Calculated properties

DFT (r2SCAN) gives a neutral Se vacancy (site 3 of 3) in a sheet of Hf3TiS5Se3 (36-atom cell) a calculated max. energy gap near E<sub>F</sub> of 0.934 eV and a calculated energy of the lowest unoccupied state relative to the highest occupied state of 0.155 eV.

In the lab, undoped La2O3 (P-3m1) shows a band gap of 5.4 eV (single crystal, optical absorption edge). DFT-PBEsol gives a substitutional silicon impurity at the oxygen site (SiO) (6-fold site) in A-lanthanum sesquioxide (Si doping level: 11.1%) a calculated max. energy gap near E<sub>F</sub> of 1.150 eV and a calculated energy of the lowest unoccupied state relative to the highest occupied state of 0.000 eV.

DD-r²SCANH predicts that the neutral magnesium self-interstitial (Mg<sub>i</sub>) in ordered Mg<sub>0.25</sub>Cd<sub>0.375</sub>Zn<sub>0.375</sub>O (Pm) (32-atom host supercell) has a calculated max. energy gap near E<sub>F</sub> of 2.069 eV and a calculated energy of the lowest unoccupied state relative to the highest occupied state of 2.069 eV.

revTPSS gives a substitutional nitrogen impurity at the oxygen site (NO) (site 5 of 5) in MgZrTiO<sub>5</sub> (Cmc2<sub>1</sub>) (N doping level: 10%) (remark: doubtful) a calculated max. energy gap near E<sub>F</sub> of 1.294 eV.

hybrid DFT (HSE06) predicts that a substitutional chlorine impurity at the sulfur site (ClS) (next to 4 Pb and 2 Sn) in Pb<sub>7</sub>SnS<sub>6</sub>Se<sub>2</sub> (P2/m) (1/12 substitution) has a calculated max. energy gap near E<sub>F</sub> of 0.659 eV and a calculated energy of the lowest unoccupied state relative to the highest occupied state of 0.000 eV.

B3LYP gives a substitutional aluminum impurity at the gallium site (AlGa) (site 8 of 8) in ordered GaAs<sub>0.875</sub>Sb<sub>0.125</sub> (P3m1) (Al doping level: 12.5%) a calculated max. energy gap near E<sub>F</sub> of 0.568 eV and a calculated energy of the lowest unoccupied state relative to the highest occupied state of 0.568 eV.

Experiment gives undoped ZnSnO3 (R3c) a band gap of 3.4 eV. hybrid DFT (HSE06) predicts that a substitutional sodium impurity at the tin site (NaSn) in LiNbO3-type zinc tin trioxide (Na doping level: 12.5%) (remark: doubtful: the cell isn't fully relaxed) has a calculated max. energy gap near E<sub>F</sub> of 1.484 eV, a calculated energy of the lowest unoccupied state relative to the highest occupied state of 1.484 eV, a net magnetic moment of the simulation cell (spin only) of 3 Bohr magnetons and a largest single-site spin moment (m<sub>max</sub>) of 0.787 Bohr magnetons.

r²SCAN+rVV10 gives Zn<sub>3</sub>AsCl<sub>3</sub> (Pm) a calculated max. energy gap near E<sub>F</sub> of 1.559 eV and a calculated energy of the lowest unoccupied state relative to the highest occupied state of 1.559 eV.

hybrid DFT (HSE06) gives a substitutional lithium impurity at the zinc site (LiZn) (site 3 of 3) in CdZn<sub>5</sub>Te<sub>6</sub> (P-4m2) (1/10 substitution) a calculated max. energy gap near E<sub>F</sub> of 1.998 eV and a calculated energy of the lowest unoccupied state relative to the highest occupied state of 0.000 eV.

DFT (r2SCAN) gives a substitutional tin impurity at the indium site (SnIn) (next to 4 P) in In<sub>2</sub>Al<sub>5</sub>P<sub>4</sub>Sb<sub>3</sub> (Cm) (Sn doping level: 16.7%) a calculated max. energy gap near E<sub>F</sub> of 0.413 eV and a calculated energy of the lowest unoccupied state relative to the highest occupied state of 0.000 eV.

DFT (r2SCAN) gives Zn8S5Se2Te (P3m1) a calculated max. energy gap near E<sub>F</sub> of 0.684 eV and a calculated energy of the lowest unoccupied state relative to the highest occupied state of 0.684 eV.

hybrid DFT (HSE06) predicts that a neutral Lu vacancy (site 1 of 2) in YLu2ScO6 (R3) (30-atom cell) has a calculated max. energy gap near E<sub>F</sub> of 4.113 eV, a calculated energy of the lowest unoccupied state relative to the highest occupied state of 0.737 eV, a net magnetic moment of the simulation cell (spin only) of 3 Bohr magnetons and a largest single-site spin moment (m<sub>max</sub>) of 0.909 Bohr magnetons.

In the lab, undoped YCuO2 (phase not stated) shows an optical gap of 3.5 eV. HISS predicts that a substitutional titanium impurity at the yttrium site (TiY) in 2H-YCuO<sub>2</sub> (P6<sub>3</sub>/mmc) (1/8 substitution) (remark: doubtful) has a calculated max. energy gap near E<sub>F</sub> of 3.812 eV.

As measured, undoped Ga2Se3 (β, Cc) has a band gap of 1.98 eV (300 K, indirect, optical absorption). HLE17 gives Ni substituting for Ga (site 2 of 2) in β-Ga2Se3 (Cc) (25% Ni) a calculated max. energy gap near E<sub>F</sub> of 1.229 eV and a calculated energy of the lowest unoccupied state relative to the highest occupied state of 0.000 eV.

r²SCAN50 gives In<sub>2</sub>GaPAs<sub>2</sub> (P3m1) a calculated max. energy gap near E<sub>F</sub> of 2.851 eV and a calculated energy of the lowest unoccupied state relative to the highest occupied state of 2.851 eV.

In experiments on AlN (F-43m), the band gap is 5.34 eV (zincblende). CAM-B3LYP gives 3C-aluminium nitride a calculated max. energy gap near E<sub>F</sub> of 7.883 eV and a calculated energy of the lowest unoccupied state relative to the highest occupied state of 7.883 eV.